First-principles data

r2SCAN+D3(BJ) gives C6H2B2Cl2Se4 (#2) an average volume per atom of 19.1 Å3/atom.
rev-vdW-DF2 predicts that CuLaOSe (#129) has an average volume per atom of 18.3 Å3/atom. Measurements on CuLaOSe (P4/nmm) find a volume of 18.19 Å³/atom (diffraction).